Calculated properties

Crystal & Space group & Method & Result & experiment \\
\hline
barium iridium trioxide & Cmcm, #63 & DFT-r2SCAN & average volume per atom 13.7 Å^3/atom & BaIrO3 (Pm-3m): volume 13.79 Å³/atom (diffraction) \\
Cu₂V₃ & I4/mmm, #139 & DFT-r2SCAN & calculated band gap Eg 0.00 eV & - \\